DFT results

formula; symmetry; case; measured; theory; result
Ta2Ti4C3N3; P3m1; -; -; r2SCAN+SOC; calculated E_gap 0.00 eV
InCuSe2; R-3m; -; InCuSe2 (I-42d): formation enthalpy = -200 kJ/mol; PET-MAD-S 1.6 (machine-learned potential); ΔHf -0.38 eV per atom
Ti7MnGe4; C2/m; (001) biaxial strain, ε = +0.8%; -; r2SCAN; lowest zone-center optical phonon frequency (negative if imaginary) 37.63 cm⁻¹
NiCuAl; Cmcm; (010) biaxial strain, ε = +2.4%; -; HSE06; calculated E_gap 0.00 eV
solid hydrogen peroxide (HO); P41212; at 6 GPa; HO (P41212) at ambient pressure: volume = 8.24 Å³/atom (diffraction); HSE06+D3; V/N 6.5 Å³ per atom
SrNiAuCd; R3m; +4.5% biaxial strain in the (11-20) plane; -; LDA; V/N 22.9 Å³ per atom
Cs2H2FCl3; Fmm2; -2.4% uniaxial strain along [100]; -; HSE06+BSE; "lowest direct exciton binding energy 1.009 eV; energy of the first bright exciton 5.214 eV; 589 nm refractive index with excitonic contributions included 1.690"
SnPbSi6; P-42m; -; -; LDA; lowest zone-center optical phonon frequency (negative if imaginary) 54.55 cm⁻¹